BeZn2SeTe2 (Imm2) / r2SCAN / volume: 24.5 Å³ per atom
Ga3PAs2 (I-4m2), -1.2% biaxial strain in the (001) plane / vdW-DF-cx / volume: 22.3 Å³ per atom
costibite (CoSbS) / r2SCAN / volume: 17.0 Å³ per atom [lab value: volume = 17.15 Å³/atom (diffraction)]
Zn4OTe3 (P-43m) / r2SCAN+SOC / volume: 23.5 Å³ per atom